DFT results

1. Ge, doped with 10^19.6 cm⁻³ Ga, grown at 750 °C: VASP (PBEsol) (remark: an upper limit) log10 of the compensating charge per cm³ 12
2. B1 AgCl: HSE computed least direct gap 4.53 eV, computed band gap with spin-orbit coupling 2.38 eV; vs experiment: smallest direct gap 5.1 eV (roughly, at an unstated temperature, from the absorption edge), band gap 3.0 eV
3. tetragonal Ge1 Se1 Ti1 (P4/nmm, tetragonal), compare: mixture: DFT-LDA volume in LDA 16.11 Å³ per atom, formation energy in LDA -0.892 eV per atom
4. tetragonal Br2 Cl2 O1 Tl2 (I4/mmm, tetragonal): r2SCAN+rVV10 computed least direct gap 1.23 eV
5. HfO2: the (−111) surface of monoclinic HfO2 with 2 F, 2 N, 1 O and 1 H added, structure 5acadf: our DFT code (PBEsol) energy from the start -9.06 eV
6. cubic GaN with 9% cubic AlN, doped with 10^17.8 cm⁻³ Mg, grown at 1400 °C with anion share 1: our DFT code (r2SCAN) Fermi level at 300 K 0.153 eV
7. hexagonal Cu4 La1 Sc1 (P6/mmm, hexagonal): r²SCAN density 6.74 g/cm³, energy above competing phases 9 meV/atom, cohesive energy 4.13 eV/atom, states at Fermi level 0.61 per eV per atom
8. tetragonal As1 Be1 K1 (P4/nmm, tetragonal), (001) surface plane: r2SCAN+rVV10 ionization energy 1.54 eV
9. hexagonal Ge1 Os1 Sc1 (P-62m, hexagonal), (11-21) surface plane: RPBE adsorption energy of N by RPBE -0.70 eV
10. tetragonal Ac1 As2 Co2 (I4/mmm, tetragonal): r²SCAN (remark: the magnetic order is undecided) largest atomic moment 1.01 μB, magnetisation 0.25 T, size of the spin polarisation at Fermi level 14 %, lead of parallel spins over the best other order 2.4 meV per magnetic atom
11. MoS2: monolayer MoS2 with 1 C and 1 H added, and 3 S removed, structure c5ec5d: our DFT code (PBEsol) energy from the start -0.07 eV
12. melilite-type Sr2ZnSi2O7: r²SCAN computed band gap 4.59 eV
13. trigonal Pt1 S4 Zr1 (P-3m1, trigonal): HSE computed least direct gap 1.90 eV
14. ZnGa2HfN4 (P3m1): HSE computed band gap 3.12 eV
15. Cd4Zn (P-3m1): r2SCAN+rVV10 net magnetic moment 0.00 μB/atom
16. rhombohedral Er3 Pt2 (R-3, rhombohedral): r²SCAN formation energy -1.22 eV/atom